Calculated properties

DFT (r2SCAN) run on Ir3Os3Re(21-30) (space group P63/m) finished: surface energy = 3.4 J/m2
DFT (r2SCAN) run on CrSi2 (space group I4/mmm), interstitial H atom (H_i) finished: binding energy of one added H atom = -1.38 eV, volume that one added H atom takes up = 3.4 Å³, change of the cell's net moment with one H atom added = 0.00 μB
DFT (r2SCAN) run on OsCaK2O6 (space group Fm-3m) finished: energy to give off O2 = 2.73 eV per molecule, mass that the first step gives off as O2 = 2.6 %
r²SCAN+U run on Mo7Ta16AuO48 (space group P-1) finished: bulk modulus = 176 GPa
DFT (r2SCAN) run on InPtSb (space group F-43m) finished: volume = 23 Å³/atom
DFT (r2SCAN) run on Ti5Si3N(0001) (space group P63/mcm) finished: work function = 3.3 eV
rev-vdW-DF2 run on tetradymite-type Sb2Te2Se finished: volume = 31 Å³/atom; vs lab value: volume = 30.32 Å³/atom (302 K, diffraction)
DFT (r2SCAN) run on Sr10Ca2Ga4Al10O32Te (space group I-4) finished: electronic permittivity by r2SCAN = 2.97